compound, symmetry, system, theory, remark, result, experiment
ZnCu2Ni, P4/mmm, -, r2SCAN meta-GGA, -, volume 11.5 Å³/atom, volume 12.01 Å³/atom (diffraction)
Sr2La3Nb3O14, P21, -, HSE06 hybrid DFT, -, theoretical band gap 4.56 eV, -
LiC6, P6_3/mmc, -, r2SCAN meta-GGA, -, phonon-limited resistivity at 300 K along the best direction in r2SCAN 2.76 μΩ cm, -
AlTa5Sb2, I4/mcm, -, "r2SCAN+rVV10, with independent particles", -, film's extinction coefficient k at 193 nm 2.04; film's refractive index n at 193 nm 2.20; thickness for an optical density of 3 at 193 nm 51 nm, -
NaFeS2, I-42d, (110) surface, r2SCAN meta-GGA, -, surface energy 0.57 J/m2, -
AlGa2InSb4(102) surface, P-42m, -, r2SCAN+rVV10, -, surface energy 0.76 J/m2, -
BaAu6In4, P-6, -, r2SCAN meta-GGA, -, magnetic moment 0.00 μB/atom, -
cubic BN, -, "temperature: 300, grain: 20", Boltzmann equation in r2SCAN, -, "mean lattice thermal conductivity at 300 K by the Boltzmann equation in r2SCAN 849.69 W/(m K); lattice thermal conductivity in its worst direction at 300 K by the Boltzmann equation in r2SCAN 849.69 W/(m K); ratio of the best direction's lattice thermal conductivity to the worst's at 300 K by the Boltzmann equation in r2SCAN 1.00; mean width of the phonons, as a share of their frequency, at 300 K by the Boltzmann equation in r2SCAN 0.00 %; share of the lattice thermal conductivity that is tunnelling between modes at 300 K by the Boltzmann equation in r2SCAN 0.00 %; mean lattice thermal conductivity in r2SCAN at 300 K in grains of 20 nm 68.3 W/(m K)", thermal conductivity 760 W/(m K) (300 K)
AlCaGeN3, Cc, -, r2SCAN+rVV10, -, change of the mean refractive index with pressure -2.21 10⁻³ per GPa; largest stress-optic coefficient 5.60 per TPa; largest acousto-optic figure of merit for longitudinal sound 1.62 10⁻¹⁵ s³/kg; largest Brillouin figure n⁷p²/ρv 23.0 10⁻⁹ m² s/kg, -
Mo7La7O30, R-3, -, r2SCAN+U, -, volume 13.2 Å³/atom, -
β-AlCuO2, -, -, Boltzmann equation in r2SCAN, -, "mean width of the phonons, as a share of their frequency, at 300 K by the Boltzmann equation in r2SCAN 10.49 %", -
MoNOF7, P1, -, r2SCAN+rVV10, -, shear modulus 11 GPa; Young's modulus 27 GPa, -
Ca6CBi2, P-3m1, -, Boltzmann equation in r2SCAN, without scattering by electrons, ratio of the best direction's lattice thermal conductivity to the worst's at 300 K by the Boltzmann equation in r2SCAN 1.85; lattice thermal conductivity in its worst direction at 300 K by the Boltzmann equation in r2SCAN 1.31 W/(m K); mean lattice thermal conductivity at 300 K by the Boltzmann equation in r2SCAN 1.68 W/(m K), -
Ag3Ge2Si3P6, I-43m, -, r2SCAN meta-GGA, -, volume 19.0 Å³/atom, -
Si2P2S, Cmc2_1, -, r2SCAN+rVV10, -, bulk modulus 49 GPa, -
Be3B8O6N6, Pmm2, temperature: 300, Boltzmann equation in r2SCAN, -, "mean lattice thermal conductivity at 300 K by the Boltzmann equation in r2SCAN 26.64 W/(m K); lattice thermal conductivity in its worst direction at 300 K by the Boltzmann equation in r2SCAN 9.32 W/(m K); ratio of the best direction's lattice thermal conductivity to the worst's at 300 K by the Boltzmann equation in r2SCAN 5.76; mean width of the phonons, as a share of their frequency, at 300 K by the Boltzmann equation in r2SCAN 1.64 %; share of the lattice thermal conductivity that is tunnelling between modes at 300 K by the Boltzmann equation in r2SCAN 3.14 %", -